Calculated properties

According to LDA, Li2NbSbO6 (space group R3) (R3 order with 100% unlike pairs) has a lattice constant a of 5.079 angstrom, a unit cell dimension c of 13.60 angstrom, a ρ of 5.319 g/cm³ and an average distance from each atom to its closest neighbor of 1.945 angstrom.
At the TPSS level, rock-salt LaSb (space group Fm-3m) (at 2 GPa) shows a V/N of 34 Å³ per atom. When LaSb (Fm-3m) at ambient pressure is measured, the volume is 34.35 Å³/atom (diffraction).
At the rev-vdW-DF2 level, hexagonal boron nitride (-2.4% biaxial strain in the (0001) plane) shows an ε⊥ (normal to the (0001) plane) of -0.439 %.
At the HSE06@PBE level, Na₂ZnBr₄ (space group No. 62) (-1.5% biaxial strain in the (001) plane) shows a calculated band gap of 5.0 eV.
At the revTPSS level, CdSnSb₂ (space group No. 160) shows an average DOS within approximately ±0.2 eV of the Fermi level of 0.205 states/eV per atom and a mean magnitude of the group velocity on the Fermi surface of 4.732 10⁵ m/s.
According to PBEsol, zinc silicon nitride (space group No. 160) has an elastic stiffness constant C13 of 98.24 GPa, an elastic stiffness constant C33 of 371.8 GPa, an elastic stiffness constant C44 of 80.10 GPa, a ν_VRH of 0.287, a speed of sound (longitudinal, polycrystalline) of 8.019 km s⁻¹ and a transverse sound velocity vt of the polycrystalline aggregate of 4.382 km s⁻¹.
At the GFN1-xTB (tight binding) level, AgCuBr₂ (space group No. 160) (+1.5% uniaxial strain along [0001]) shows a calculated band gap of 2.1 eV.
According to HSE06, CuAu-I ordered InGaAs₂ has a calculated band gap of 0.9 eV. Measurements on Ga0.5In0.5As (alloy, F-43m) find a band gap of 0.72 eV (polycrystal, 300 K, direct, n = 5e16 to 2.5e18 cm-3, photoconductivity).
According to LDA, Zr4TaC5 (space group I4/mmm) has a formation enthalpy of -0.9 eV per atom.
According to PET-OMat-S (machine-learned potential), PbGe3 (space group P-4m2) has an elastic stiffness constant C44 of 31.49 GPa, a ν_VRH of 0.283, a speed of sound (longitudinal, polycrystalline) of 3.543 km s⁻¹, a transverse sound velocity vt of the polycrystalline aggregate of 1.949 km s⁻¹ and a ΘD (elastic) of 211.6 K.
According to LAK, zirconium(IV) oxide (space group No. 225) (at 16 GPa) has a calculated smallest valence-to-conduction band gap at the same k-point of 4.569 eV. Experiment gives ZrO2 (monoclinic, P21/c) at ambient pressure a smallest direct gap of 5.3 eV (electron energy loss spectroscopy).
According to SevenNet-0 (machine-learned potential), low cristobalite (silicon(IV) oxide) has a V/N of 15 Å³ per atom. When SiO2 (P41212) is measured, the volume is 14.36 Å³/atom (301 K, diffraction).
At the TPSS level, CuPt-ordered InGaSb₂ (-2.4% biaxial strain in the (0001) plane) shows a strain energy of 11.73 meV per atom and a mean in-plane stress σ∥ (positive = tensile) of -2.380 GPa.
According to PBEsol, tungsten monophosphide (space group No. 187) has a ρ of 12.52 g/cm³, an average distance from each atom to its closest neighbor of 2.446 angstrom, a lattice constant a of 3.210 angstrom, a unit cell dimension c of 3.193 angstrom and an average distance from the P site to its 6 nearest neighbors of 2.446 angstrom. In the lab, WP (MnP type, Pnma) shows a density of 12.06 g/cm³ (direct density measurement).
According to r²SCAN+rVV10, LiAsSe₂ (space group No. 166) has a V/N of 20 Å³ per atom. Experiment gives LiAsSe2 (Cc) a volume of 21.74 Å³/atom (100 K, diffraction).
At the PBE level, AuCuMn₂As₂ (space group No. 115) shows a V/N of 16 Å³ per atom.